Na2Ga2GeS6 (Fdd2): calculated and measured properties

Volume
- calculated, vdW-DF3-opt2: 23.36 Å³/atom
- calculated, revPBE+D3: 22.61 Å³/atom
- calculated, revPBE: 25.86 Å³/atom
- calculated, hybrid DFT (HSE06): 24.13 Å³/atom
- calculated, DFT (r2SCAN): 23.74 Å³/atom
- calculated, r²SCAN+D4: 23.22 Å³/atom
- calculated, DFT (PBEsol): 23.37 Å³/atom
- calculated, DFT (PBE): 24.65 Å³/atom
- calculated, PBE0: 24.06 Å³/atom
- calculated, rev-vdW-DF2: 23.61 Å³/atom
- calculated, vdW-DF-cx: 23.44 Å³/atom
- calculated, HSEsol: 23.24 Å³/atom
- calculated, PBE+D3: 23.04 Å³/atom
- calculated, DFT-LDA: 22.17 Å³/atom
- experiment: 23.31 Å³/atom (293 K, diffraction)

Band gap
- calculated, optB88-vdW: 2.47 eV
- calculated, DFT (PBEsol): 2.66 eV
- calculated, revPBE: 2.60 eV
- calculated, PBE+D3: 2.69 eV
- calculated, PBE0: 4.57 eV
- calculated, DD-r²SCANH with spin-orbit coupling: 4.74 eV
- calculated, MS2: 3.33 eV
- calculated, DFT-LDA: 2.62 eV
- calculated, DD-RSH-CAM with spin-orbit coupling, on the r²SCAN structure: 4.84 eV
- calculated, rev-vdW-DF2: 2.52 eV
- calculated, HSE06, on the r²SCAN structure: 3.86 eV
- calculated, DFT (r2SCAN): 3.23 eV
- calculated, hybrid DFT (HSE06): 3.86 eV
- calculated, mTASK, on the r²SCAN structure: 4.27 eV
- experiment: 3.29 eV (orthorhombic)
- experiment: 3.1 eV (orthorhombic)

Density
- calculated, DFT (r2SCAN): 2.86 g/cm³
- calculated, r²SCAN+rVV10: 2.93 g/cm³
- experiment: 2.944 g/cm³ (orthorhombic, calculated from X-ray cell)
- experiment: 2.918 g/cm³ (orthorhombic, calculated from X-ray cell)